Calculated properties

compound	space group	case	functional	remark	result	observed
Mg₄ZrAg	P4/mmm, #123	-	PBEsol	-	calculated density 4.025 g/cm³; avg. NN distance r_NN 2.955 angstrom; cell length a 3.250 angstrom; c-axis lattice parameter 11.57 angstrom; mean Zr-site bond distance (CN = 12) 3.149 angstrom	-
RuCu₂Al₂	P3m1, #156	-	r2SCAN	-	near-Fermi-level density of states (DOS, window half-width ≈ 0.2 eV) 0.438 states/eV per atom	-
Ag₂TlBiI₄Br₂	P1, #1	-	r2SCAN	-	electron band mass 0.48 m₀	-
YMgLaAg	F4̄3m, #216	-	WC	doubtful: it includes the strain energy of another functional's geometry	ΔE_f -0.12 eV per atom	-
rhenium diboride	R3̄m, #166	-1.6% (101̄0) biaxial strain	r2SCAN	-	average volume per atom 8.7 A^3/atom	unstrained ReB2 (P63/mmc): volume 9.08 Å³/atom (diffraction)
Ta2Mn	I4/mcm	-	PBEsol+DMFT	-	maximum PM-phase persistent d-shell moment 0.661 Bohr magnetons; largest instantaneous d-shell magnetic moment 2.083 Bohr magnetons; QP mass enhancement 1.394	-
NbMo₄	R3̄m, #166	-	HSE06	-	average volume per atom 15.8 A^3/atom	-
TaO2F	Imma	-	r2SCAN	-	cell length a 5.615 angstrom; unit cell dimension b 7.665 angstrom; c-axis lattice parameter 5.638 angstrom; calculated density 6.349 g/cm³; avg. NN distance r_NN 1.946 angstrom	-
BaFeO₃	Pm3̄m, #221	ε_biax = -2.25% in the (001) plane, all other strains zero	PET-OMat-S (machine-learned potential)	-	lowest ω_opt(Γ) (< 0 if imaginary) 179.4 cm^-1	-
TiRhAg₂	I4/mmm, #139	-	r2SCAN+rVV10	-	theoretical electronic band gap 0.00 eV	-
In₂Al₃As₃P₂	R3m, #160	-	r2SCAN	-	lowest ω_opt(Γ) (< 0 if imaginary) 43.39 cm^-1	-
Ba4Te3O	Pm-3m	-	r2SCAN	-	electron band mass 0.39 m₀	-
SrMgCu2Zn2	P-3m1	-	HISS	without LO-TO splitting	highest optical phonon frequency at Γ 243 cm^-1	-
Zr2VMo	Fm-3m	-	HSE06	not the ground state	near-Fermi-level density of states (DOS, window half-width ≈ 0.2 eV) 0.703 states/eV per atom; spin polarization near the Fermi level -17.74 %; highest spin magnetic moment among all atomic sites 2.852 Bohr magnetons	-
Ni₅Sn	Cmmm, #65	-	PBEsol	-	average volume per atom 11.7 A^3/atom	-
TiHfSSe₃	P3m1, #156	pressure: 1 GPa	rVV10	-	near-Fermi-level density of states (DOS, window half-width ≈ 0.2 eV) 0.179 states/eV per atom	-
FeCo₃Al₂	P4/mmm, #123	-	HSE06	-	magnetic moment 0.93 μB/atom	-
InAl₄N₃As₂	I4̄m2, #119	-	MS1	-	ΔE_f -0.66 eV per atom	-
Sc₂InGaN₄	P2/m, #10	+0.8% (001) biaxial strain	r2SCAN	-	cell length a 5.460 angstrom; unit cell dimension b 3.227 angstrom; c-axis lattice parameter 5.526 angstrom; calculated density 5.998 g/cm³; avg. NN distance r_NN 2.233 angstrom; distance from scandium to the closest atom in its first coordination shell 2.218 angstrom	-
IrPt	P4/nmm, #129	-	PET-OMat-S (machine-learned potential)	without LO-TO splitting	highest optical phonon frequency at Γ 195 cm^-1	-
HfAl₂Si	I4/mmm, #139	-	HSE06	-	average volume per atom 16.3 A^3/atom	-
Sc₂Ru₄BCSi₂	Amm2, #38	-	r2SCAN	-	near-Fermi-level density of states (DOS, window half-width ≈ 0.2 eV) 0.310 states/eV per atom	-
HfPtTi₂S₈	P3m1, #156	-	r2SCAN+rVV10	-	lowest ω_opt(Γ) (< 0 if imaginary) 20.66 cm^-1	-
Ta₄Pd₅Au	Cmmm, #65	-	PBEsol	-	θ_D from the mean sound velocity 310.4 K	-
Rb2TeCl2Br4	I4/m	-	revPBE0	without LO-TO splitting	highest optical phonon frequency at Γ 260 cm^-1	-
TiZn	P4/nmm	-	r2SCAN+D3(BJ)-ATM	-	theoretical electronic band gap 0.00 eV	-
manganese aluminium boride MAB phase	-	-	HSE06	-	average volume per atom 8.8 A^3/atom	volume 9.35 Å³/atom (diffraction)
AuSn2	Pnnm	-	PBEsol	-	average volume per atom 24.8 A^3/atom	AuSn2 (Pbca): volume 23.72 Å³/atom (diffraction)
Mg2ScNbO6	Fm-3m	-	PBEsol	-	electron band mass 0.28 m₀	-
A15 Mo3Sn	Pm-3n	-	HSE06	-	lowest ω_opt(Γ) (< 0 if imaginary) 108.0 cm^-1	-
Sr2Zn3O5	Immm	-	rigid-ion Morse (force field)	without LO-TO splitting	highest optical phonon frequency at Γ 633 cm^-1	-
La₃PdAl₃Si₂	P6̄2m, #189	-	MS1	-	average volume per atom 21.9 A^3/atom	-